Computed values

compound & symmetry & functional & result & lab value \\
\hline
TaNiCuAl & F$\bar{4}$3m & r2SCAN & theoretical density 10.20 g cm⁻³; mean nearest-neighbor separation 2.594 Å; a-axis length 5.992 Å; average nearest-neighbor distance at the 8-coordinate Ni site 2.594 Å & - \\
Sr2PdH4 & I4/mmm & r2SCAN & theoretical density 4.529 g cm⁻³; mean nearest-neighbor separation 2.091 Å; a-axis length 3.815 Å; unit-cell edge length c 14.39 Å; average nearest-neighbor distance at the 4-coordinate Sr site 2.413 Å & - \\
ScCuSn & P6$_3$mc & r2SCAN & theoretical density 6.593 g cm⁻³; mean nearest-neighbor separation 2.675 Å; a-axis length 4.379 Å; unit-cell edge length c 6.893 Å; average nearest-neighbor distance at the 7-coordinate Cu site 2.703 Å & a = 4.388, c = 6.83 Å (powder and single-crystal XRD) \\
Mg$_7$BeSe$_8$ & P3m1 & r2SCAN & theoretical density 3.375 g cm⁻³; mean nearest-neighbor separation 2.465 Å; a-axis length 8.294 Å; unit-cell edge length c 6.696 Å; mean interatomic distance between magnesium and its 4 nearest neighbouring atoms 2.566 Å; mean interatomic distance between beryllium and its 4 nearest neighbouring atoms 2.305 Å & - \\
InGa$_2$BAs$_3$P & Cm & r2SCAN & theoretical density 5.141 g cm⁻³; mean nearest-neighbor separation 2.268 Å; a-axis length 13.00 Å; cell parameter along the b axis 3.885 Å; unit-cell edge length c 6.752 Å; cell angle beta (conventional cell) 99.39 ° & - \\
ordered Hf$_{0.5}$Zr$_{0.5}$MnFeP$_2$ & C222 & r2SCAN & theoretical density 8.001 g cm⁻³; mean nearest-neighbor separation 2.322 Å; a-axis length 5.340 Å; cell parameter along the b axis 8.960 Å; unit-cell edge length c 5.337 Å; mean interatomic distance between zirconium and its 16 nearest neighbouring atoms 2.920 Å & - \\
K$_3$Ca$_2$F$_7$ & I4/mmm & r2SCAN & theoretical density 2.560 g cm⁻³; mean nearest-neighbor separation 2.331 Å; a-axis length 4.401 Å; unit-cell edge length c 22.13 Å; average nearest-neighbor distance at the 6-coordinate Ca site 2.206 Å & - \\
Pt$_3$Zn & P$\bar{6}$m2 & r2SCAN & theoretical density 18.20 g cm⁻³; mean nearest-neighbor separation 2.650 Å; a-axis length 2.772 Å; unit-cell edge length c 8.918 Å; average nearest-neighbor distance at the 12-coordinate Zn site 2.691 Å & - \\